Computed values

CaGe4O9 [No. 5], (010)-plane biaxial strain: -0.5% by WC -> theoretical smallest direct gap 3.341 eV
NbTiY2Ge2 [No. 115] by PET-OMat-S (machine-learned potential) -> volume 21.2 Å³/atom
GaHg2AgSe3S [No. 8] by DFT (PBEsol) -> shear modulus (Hill average) 16.60 GPa, Young's modulus (Hill average) 45.35 GPa, highest zone-centre vibration of the computed cell 310.5 cm⁻¹, energy of mixing from AgHg2GaSe4 and AgHg2GaS4 in the I-42m structure 2.154 meV/atom, Poisson's ratio (Hill average) 0.366, longitudinal speed of sound in a polycrystal 3.378 km/s
BiNaTe2 [No. 166] by r2SCAN meta-GGA -> volume 33.0 Å³/atom
Al4PdCu3Zr4 [No. 10] by EAM (force field) -> transverse speed of sound in a polycrystal 2.324 km/s, elastic Debye temperature 303.7 K
Na2InGaTe4 [I-4] by WC -> energy of formation -0.54 eV/atom
Pt6TiSi4 [No. 187] by HSE06 hybrid DFT -> energy of formation -0.84 eV/atom
Sb2Se2Te [No. 12] by r2SCAN+rVV10 -> volume 28.9 Å³/atom; vs observed: Sb2Se2Te (R3m): volume = 28.79 Å³/atom (diffraction)
InFeMn2 [No. 123] by HISS -> theoretical band gap 0.00 eV
CdO [Fm-3m] by DFT-LDA -> density of states within about 0.4 eV of the Fermi level 0.288 states/eV per atom
hexagonal LiO [P63/mmc], +1.5% shear strain between [0001] and [11-20] by r2SCAN meta-GGA -> lowest optical phonon at the zone centre (negative if imaginary) 135.5 cm⁻¹, mean electronic relative permittivity 2.878, long-wavelength refractive index (mean over directions) 1.697
CaMg3Si2 [Pn-3m] by DFT (PBEsol) -> volume 23.5 Å³/atom
Mg4BeSSe4 [No. 160] by DFT (PBEsol) -> volume 23.5 Å³/atom
Al2InN3 [No. 44], (001)-plane biaxial strain: +1.2% by revPBE0 -> theoretical smallest direct gap 3.700 eV
In5AlN6 [Pmm2] by DFT (PBEsol) -> energy of formation -0.20 eV/atom
ordered Hf0.5Zr0.5TaGe [No. 107], -0.5% uniaxial strain parallel to [110] by MACE-MPA-0 (machine-learned potential) (remark: without LO-TO splitting) -> top optical phonon 227 cm-1